{"formula": "FeCo2Si", "sg": "Fm-3m", "case": "+0.5% biaxial strain in the (001) plane", "xc": "PW91", "mean Fermi velocity ⟨vF⟩ [10⁵ m/s]": 2.440, "maximum local spin moment [μB]": 2.644, "experimental value": "unstrained FeCo2Si (L2_1 full Heusler, Fm-3m): ordered moment = 2.6 μB (for Fe, 300 K, XMCD at L2)"}
{"formula": "aluminum tantalate (AlTaO4)", "sg": "Cmc2_1", "case": "+2.25% equibiaxial strain in (001), other strain components zero", "xc": "DFT-PBE", "CBM effective mass [m0]": 2.13}
{"formula": "RuCoNiSi6", "sg": "Imm2", "case": "at 4 GPa", "xc": "DFT-PBE", "N(E) within ~0.2 eV of EF [states/eV per atom]": 0.331}
{"formula": "anti-Ruddlesden-Popper Sr4P2O", "sg": "I4/mmm", "case": "under biaxial strain of +1.5% in the (001) plane", "xc": "PBE+D3", "computed band-gap energy [eV]": 1.14}
{"formula": "Zr2InTe3", "sg": "P-3m1", "xc": "DFT (LDA)", "formation energy per atom [eV per atom]": -0.64}
{"formula": "CsKCdSe2", "sg": "P-4m2", "xc": "MACE-MPA-0 (machine-learned potential)", "Voigt–Reuss–Hill shear modulus [GPa]": 8.84, "aggregate Young's modulus Y (VRH) [GPa]": 23.24, "c11 [GPa]": 31.52, "c12 [GPa]": 11.87, "c13 [GPa]": 15.32, "c33 [GPa]": 43.78}
{"formula": "SrPbF4", "sg": "P4/mmm", "xc": "DFT-PBEsol", "mean atomic volume [A^3/atom]": 16.5}
{"formula": "Hf3ZrN4", "sg": "C2/m", "case": "uniaxial strain ∥ [010]: +1.5%", "xc": "PET-OMat-S (machine-learned potential)", "ΔE vs. the undeformed cell [meV per atom]": 2.556, "uniaxial stress (tension positive) [GPa]": 4.574}
{"formula": "HfSSe", "case": "sheet, +2.4% biaxial strain in its plane", "xc": "rSCAN", "lowest q = 0 optical phonon frequency ν_opt (minus sign if imaginary) [cm-1]": 109.0}
{"formula": "zirconium titanate (ZrTiO4)", "sg": "Cmmm", "case": "+2% equibiaxial strain in (001), other strain components zero", "xc": "DFT-PBE", "mean nearest-neighbour distance [Å]": 2.036, "shortest Ti–neighbor distance in the first coordination shell [Å]": 2.021, "maximum first-shell bond length around titanium [Å]": 2.027}
{"formula": "InGaAlP3", "sg": "P3m1", "case": "+1.5% shear deformation between [0001] and [11-20]", "xc": "GW (G0W0 from PBE)", "computed minimum direct band gap [eV]": 1.624}
{"formula": "NaCl-type thorium monosulfide", "xc": "DFT-r2SCAN", "N(E) within ~0.2 eV of EF [states/eV per atom]": 0.597, "mean Fermi velocity ⟨vF⟩ [10⁵ m/s]": 6.204, "Voigt–Reuss–Hill shear modulus [GPa]": 40.15, "aggregate Young's modulus Y (VRH) [GPa]": 108.7, "c11 [GPa]": 301.4, "c12 [GPa]": 34.89}
{"formula": "15R-SiC", "sg": "R3m", "case": "-1.2% biaxial strain in the (0001) plane", "xc": "DFT-PBEsol", "lowest q = 0 optical phonon frequency ν_opt (minus sign if imaginary) [cm-1]": 161.1, "relative permittivity εr (electronic contribution, averaged over directions)": 7.156, "mean long-wavelength refractive index": 2.675, "ne − no": 0.071, "experimental value": "SiC (15-layer polytype, R3m): size of the birefringence = 0.0474 (doped, at 584 nm, interference fringes in a prism); unstrained SiC (15R, R3m): electronic permittivity = 6.52 (in the basal plane, 300 K), refractive index = 2.65 (in the basal plane)"}
{"formula": "CrWN2", "sg": "P-3m1", "case": "+2% uniaxial strain along [0001]", "xc": "DFT-PBEsol", "remark": "doubtful", "lattice constant a [Å]": 2.758, "c-axis lattice parameter [Å]": 5.497, "mass per unit volume [g/cc]": 12.10, "mean nearest-neighbour distance [Å]": 2.074, "shortest W–neighbor distance in the first coordination shell [Å]": 2.166, "maximum first-shell bond length around tungsten [Å]": 2.166}
{"formula": "Pb2ZrNbO6", "sg": "P4/mmm", "case": "+1.2% shear deformation between [110] and [001]", "xc": "PET-OMat-S (machine-learned potential)", "remark": "doubtful: the cells may differ in a second way, such as a distortion that only some of them made, so their differences needn't come from the stated change", "ΔE vs. the undeformed cell [meV per atom]": -0.345, "shearing stress [GPa]": 0.790}
{"formula": "Hf4VSnS12", "case": "two-dimensional crystal", "xc": "HSEsol", "net spin moment [μB/atom]": 0.06}
{"formula": "Ca2SbF", "sg": "R-3m", "xc": "DFT (LDA)", "remark": "doubtful: it includes the strain energy of another functional's geometry", "formation energy per atom [eV per atom]": -1.83}
{"formula": "pyrochlore cadmium osmate", "case": "uniaxial strain ∥ [111]: -1%", "xc": "PET-OMAD-S (machine-learned potential)", "ΔE vs. the undeformed cell [meV per atom]": 0.940, "uniaxial stress (tension positive) [GPa]": -2.517}
{"formula": "Cr3CuAl2C", "sg": "Fd-3m", "xc": "DFT-PBE", "formation energy per atom [eV per atom]": -0.10}
{"formula": "La2BiAl3O9", "sg": "P-3m1", "xc": "DFT-PBE", "mean atomic volume [A^3/atom]": 11.0}
{"formula": "rock-salt titanium carbide", "sg": "Fm-3m", "case": "at 5 GPa", "xc": "DFT-r2SCAN", "computed band-gap energy [eV]": 0.00}
{"formula": "Hf2TiNbN4", "sg": "Pmn2_1", "case": "under biaxial strain of -2% in the (001) plane", "xc": "DFT-PBE", "mean atomic volume [A^3/atom]": 10.7}
{"formula": "marcasite-type ruthenium diarsenide", "case": "at 16 GPa", "xc": "MACE-MPA-0 (machine-learned potential)", "remark": "without LO-TO splitting", "maximum zone-center phonon frequency (no LO-TO splitting) [cm-1]": 310}
{"formula": "Sr2TiSnO6", "sg": "P4/m", "case": "under biaxial strain of -2.25% in the (110) plane", "xc": "rev-vdW-DF2", "hole eff. mass (directional harmonic avg.) [m0]": 1.132}
{"formula": "Mg4HfN4", "sg": "P-43m", "xc": "GW (G0W0 from PBE)", "computed minimum direct band gap [eV]": 3.578}
{"formula": "lanthanum aluminum germanide (LaAlGe)", "sg": "P-6m2", "xc": "DFT-PBE", "remark": "doubtful", "N(E) within ~0.2 eV of EF [states/eV per atom]": 0.223}
{"formula": "WRu2", "sg": "Fd-3m", "xc": "PET-MAD-S 1.6 (machine-learned potential)", "lowest q = 0 optical phonon frequency ν_opt (minus sign if imaginary) [cm-1]": -130.2}
{"formula": "BeY3PS4", "sg": "P-43m", "xc": "PET-OMat-S (machine-learned potential)", "mean atomic volume [A^3/atom]": 22.7}
{"formula": "Re2Co4TlGa", "sg": "R-3m", "xc": "DFT-PBEsol", "remark": "not the ground state; doubtful: it includes the strain energy of another functional's geometry", "formation energy per atom [eV per atom]": 0.34}
{"formula": "ZrSi4Ge5", "sg": "I-4m2", "xc": "DFT-PBE", "remark": "doubtful: it includes the strain energy of another functional's geometry", "formation energy per atom [eV per atom]": 0.16}
{"formula": "RuAl2", "sg": "I4/mmm", "case": "uniaxial strain ∥ [100]: +1%", "xc": "DFT-PBEsol", "ΔE vs. the undeformed cell [meV per atom]": 0.908, "uniaxial stress (tension positive) [GPa]": 2.316}
{"formula": "Na2Pt", "sg": "P6_3/mmc", "case": "under biaxial strain of +1% in the (10-10) plane", "xc": "MACE-MPA-0 (machine-learned potential)", "lowest q = 0 optical phonon frequency ν_opt (minus sign if imaginary) [cm-1]": -33.45}